Calculated properties

Within PET-OMat-S (machine-learned potential), beta-BBO (BaB2O4) (under uniaxial strain of -2% in the [0001] direction) is found to have an average volume per atom of 14.2 Å3/atom. Measurements on unstrained BaB2O4 (R3c) find a volume of 13.75 Å³/atom (98 K, diffraction).
Within r²SCAN, IrCo4Ni3 (space group C2/m) is found to have an average volume per atom of 11.3 Å3/atom.
Within PBEsol, AuYO2 (space group P63/mmc) is found to have an average volume per atom of 16.2 Å3/atom.
Al4CuCo5 (space group P4/mmm) was studied in PBEsol, where its average volume per atom equals 11.2 Å3/atom.
C4H5IN2O (space group P-1) (biaxial ε∥ = -3%, (010) plane) was studied in r2SCAN+D3(BJ), where its average volume per atom equals 11.4 Å3/atom. Experiment gives unstrained C4H5IN2O (P-1) a volume of 12.42 Å³/atom (296 K, diffraction).
C18H12N4 (space group P-1) was studied in r2SCAN+D3(BJ), where its average volume per atom equals 10.5 Å3/atom. Measurements on it find a volume of 11.19 Å³/atom (295 K, diffraction).
Sn6AgNi (space group P-3) was studied in PET-OMat-S (machine-learned potential), where its average volume per atom equals 24.7 Å3/atom.
rock-salt RbH (space group Fm-3m) was studied in PBEsol+D3(BJ), where its average volume per atom equals 24.2 Å3/atom. In the lab, it shows a volume of 27.35 Å³/atom (298 K, diffraction).
Within PBEsol, SnInTa6 (space group Pm-3) is found to have an average volume per atom of 18.2 Å3/atom.
alpha-O (biaxial ε∥ = -4.5%, (100) plane) was studied in rVV10, where its average volume per atom equals 16.5 Å3/atom.
Within PBEsol, Ba2Ag4CuGe3 (space group P-4m2) (+1.5% biaxial strain in the (001) plane) is found to have an average volume per atom of 22.2 Å3/atom.
epsilon-Ti2N was studied in GFN1-xTB (tight binding), where its average volume per atom equals 12.3 Å3/atom. As measured, it has a volume of 12.37 Å³/atom (diffraction).